Calculations on Sn2Ge5Si5 (P3m1) with MACE-MPA-0 (machine-learned potential) yield a volume of 23.9 A^3/atom.
With BKS (force field), we obtain for alpha-cristobalite O2Si (No. 96) a volume of 13.2 A^3/atom. Experiment gives it a volume of 14.27 Å³/atom (diffraction).
With DFT (PBE), we obtain for ordered ZnS0.5Se0.5 (No. 156) a volume of 21.8 A^3/atom.
With PET-OMat-S (machine-learned potential), we obtain for ordered In0.5Ga0.5As (No. 8) (-0.8% uniaxial strain along [010]) a volume of 26.5 A^3/atom.
With PET-OMAD-S (machine-learned potential), we obtain for ordered ZnTe0.25S0.25Se0.5 (No. 156) (+1% biaxial strain in the (0001) plane) a volume of 23.2 A^3/atom.
Calculations on ordered InP0.5As0.5 (No. 156) (P3m1 order with 25% unlike pairs) with GFN1-xTB (tight binding) yield a volume of 27.3 A^3/atom.
With PET-OMat-S (machine-learned potential), we obtain for Mn3NPt (No. 166) a volume of 12.6 A^3/atom. As measured, Mn3NPt (Pm-3m) has a volume of 12.53 Å³/atom (diffraction).
With MACE-MPA-0 (machine-learned potential), we obtain for Al2GaLa3O9 (No. 164) a volume of 11.4 A^3/atom.
With DFT (PBEsol), we obtain for CeMg (No. 221) (+0.8% uniaxial strain along [001]) a volume of 26.6 A^3/atom. Experiment gives unstrained CeMg (Pm-3m) a volume of 29.61 Å³/atom (diffraction).
Calculations on rocksalt NiO (-0.8% biaxial strain in the (110) plane) with MACE-MPA-0 (machine-learned potential) (remark: not the ground state) yield a volume of 9.5 A^3/atom. As measured, unstrained NiO (Fm-3m) has a volume of 9.11 Å³/atom (diffraction).
Calculations on BrCu (No. 205) with SevenNet-0 (machine-learned potential) yield a volume of 20.6 A^3/atom. Experiment gives BrCu (F-43m) a volume of 23.03 Å³/atom (diffraction).
Calculations on NZr2 (No. 136) with DFT (PBEsol) yield a volume of 15.7 A^3/atom.
With DFT (PBEsol), we obtain for alpha-LiFeO2-type InLiO2 a volume of 10.9 A^3/atom.
With DFT (PBE), we obtain for N6Sc5Ti (No. 164) a volume of 11.1 A^3/atom.
With DFT (PBE), we obtain for InAl2Sb3 (P3m1) a volume of 31.9 A^3/atom.
With PET-OMat-S (machine-learned potential), we obtain for N5TaV4 (No. 187) a volume of 9.1 A^3/atom.
Calculations on O6TeW (No. 123) with MACE-MPA-0 (machine-learned potential) yield a volume of 14.1 A^3/atom.
Calculations on GdOs2C2 (Fddd) with PBE+U yield a volume of 14.1 A^3/atom.
Calculations on NiPd2PtSi4 (No. 6) (+3% uniaxial strain along [010]) with DFT (PBEsol) yield a volume of 14.1 A^3/atom.
Calculations on Co3Pd (No. 44) (-1% uniaxial strain along [100]) with SevenNet-0 (machine-learned potential) yield a volume of 12.2 A^3/atom.
Calculations on BeCdSeTe (No. 156) with DFT (PBE) yield a volume of 26.1 A^3/atom.
Calculations on HfO8SiZr2 (No. 47) with SevenNet-l3i5 (machine-learned potential) yield a volume of 11.9 A^3/atom.
With SevenNet-0 (machine-learned potential), we obtain for O5SbTa (No. 63) a volume of 19.0 A^3/atom.
With optB88-vdW, we obtain for PbSn (No. 123) a volume of 33.4 A^3/atom.
Calculations on S2SnTa (No. 194) (+1% biaxial strain in the (0001) plane) with DFT (PBEsol) yield a volume of 20.7 A^3/atom. As measured, unstrained S2SnTa (P63/mmc) has a volume of 20.49 Å³/atom (diffraction).
Calculations on ZrTiO4 (Cm) (+0.8% uniaxial strain along [010]) with DFT (PBEsol) yield a volume of 13.4 A^3/atom.
With DFT-LDA, we obtain for HfMoS2Te2 (No. 156) a volume of 21.9 A^3/atom.
With MACE-MPA-0 (machine-learned potential), we obtain for CsFeS2 (No. 71) (+0.5% uniaxial strain along [010]) a volume of 27.1 A^3/atom. In the lab, unstrained CsFeS2 (Immm) shows a volume of 28.79 Å³/atom (diffraction).
Calculations on ordered KTa0.5Nb0.5O3 (No. 99) (+1% biaxial strain in the (001) plane) with vdW-DF-C09 yield a volume of 12.9 A^3/atom.
Calculations on ordered SrHf0.5Ti0.5O3 (No. 38) (-1% biaxial strain in the (001) plane) with SevenNet-0 (machine-learned potential) yield a volume of 13.3 A^3/atom.
Calculations on LiTe2Ti (No. 164) with MACE-MPA-0 (machine-learned potential) yield a volume of 23.6 A^3/atom.
With MACE-MPA-0 (machine-learned potential), we obtain for CaVO3 (Cmcm) a volume of 17.6 A^3/atom.